PtSSe, sheet / GFN1-xTB (tight binding) (remark: without LO-TO splitting) / maximum zone-center phonon frequency (no LO-TO splitting): 298 cm-1
InB4N4P (R3m) / PET-OMat-S (machine-learned potential) (remark: without LO-TO splitting) / maximum zone-center phonon frequency (no LO-TO splitting): 1265 cm-1
TiMo (Pm-3m) / DFT-r2SCAN (remark: without LO-TO splitting) / maximum zone-center phonon frequency (no LO-TO splitting): 247 cm-1
SnSiO4 (P21) / MACE-MPA-0 (machine-learned potential) (remark: without LO-TO splitting) / maximum zone-center phonon frequency (no LO-TO splitting): 1037 cm-1
B2NP (R-3m) / DFT-PBEsol (remark: without LO-TO splitting) / maximum zone-center phonon frequency (no LO-TO splitting): 776 cm-1
AlSc3N4 (Cmmm), +2% uniaxial strain along [001], other dimensions held / DFT (LDA) (remark: without LO-TO splitting) / maximum zone-center phonon frequency (no LO-TO splitting): 692 cm-1
Al4Sr (I4/mmm), +1.5% uniaxial strain along [001] / PET-MAD-S 1.6 (machine-learned potential) (remark: without LO-TO splitting) / maximum zone-center phonon frequency (no LO-TO splitting): 345 cm-1
Al3Ga3Ni2Pt2 (Pm) / DFT-PBE (remark: without LO-TO splitting) / maximum zone-center phonon frequency (no LO-TO splitting): 361 cm-1
beta-SnSe (Cmcm), +2% biaxial strain in the (010) plane, other dimensions held / DFT (LDA) (remark: without LO-TO splitting) / maximum zone-center phonon frequency (no LO-TO splitting): 169 cm-1
TiSiC2 (P3m1), -1% biaxial strain in the (0001) plane / DFT-PBEsol (remark: without LO-TO splitting) / maximum zone-center phonon frequency (no LO-TO splitting): 814 cm-1
Ga3ScO6 (R3) / GFN1-xTB (tight binding) (remark: without LO-TO splitting) / maximum zone-center phonon frequency (no LO-TO splitting): 591 cm-1
GaP (F-43m), on the lattice of InP / PET-OMat-S (machine-learned potential) (remark: without LO-TO splitting) / maximum zone-center phonon frequency (no LO-TO splitting): 256 cm-1; vs observed: unstrained GaP (zinc blende, F-43m): highest zone-centre phonon 367 cm⁻¹ (Raman spectroscopy)
BSb, two-dimensional structure / LAK (remark: without LO-TO splitting) / maximum zone-center phonon frequency (no LO-TO splitting): 724 cm-1
NbTaP2 (P4/mmm) / PET-OMat-S (machine-learned potential) (remark: without LO-TO splitting) / maximum zone-center phonon frequency (no LO-TO splitting): 339 cm-1
Cu2GePBi (P4mm) / PET-MAD-S 1.6 (machine-learned potential) (remark: without LO-TO splitting) / maximum zone-center phonon frequency (no LO-TO splitting): 241 cm-1
SiGeO4 (F-43m) / rigid-ion Morse (force field) (remark: without LO-TO splitting) / maximum zone-center phonon frequency (no LO-TO splitting): 1112 cm-1
ZrTi3Si3Ge (Pm) / MACE-MPA-0 (machine-learned potential) (remark: without LO-TO splitting) / maximum zone-center phonon frequency (no LO-TO splitting): 390 cm-1
SnO2 (P3121) / DFT-r2SCAN (remark: without LO-TO splitting) / maximum zone-center phonon frequency (no LO-TO splitting): 789 cm-1; vs observed: SnO2 (rutile, P42/mnm): highest zone-centre phonon 782 cm⁻¹ (single crystal, B2g, Raman active)
Fe3SbO7 (R3m) / CHGNet 0.3.0 (machine-learned potential) (remark: without LO-TO splitting) / maximum zone-center phonon frequency (no LO-TO splitting): 712 cm-1
CdSO4 (Cmcm), on the lattice of CaSO4 / DFT-PBEsol (remark: without LO-TO splitting) / maximum zone-center phonon frequency (no LO-TO splitting): 1069 cm-1
AlTlF4 (P4/mmm), +3% uniaxial strain along [001] / DFT-PBEsol (remark: without LO-TO splitting) / maximum zone-center phonon frequency (no LO-TO splitting): 637 cm-1
InSc2AlN4 (P-4m2), +1.5% biaxial strain in the (001) plane, other dimensions held / DFT-PBEsol (remark: without LO-TO splitting) / maximum zone-center phonon frequency (no LO-TO splitting): 641 cm-1
alpha-Ti (P63/mmc) / GFN1-xTB (tight binding) (remark: without LO-TO splitting) / maximum zone-center phonon frequency (no LO-TO splitting): 303 cm-1
rutile TiO2 (P42/mnm), +3.6% biaxial strain in the (001) plane, other dimensions held / DFT-PBEsol (remark: without LO-TO splitting) / maximum zone-center phonon frequency (no LO-TO splitting): 713 cm-1; vs observed: unstrained TiO2 (rutile, P42/mnm): highest zone-centre phonon 826 cm⁻¹ (Raman-active B2g mode)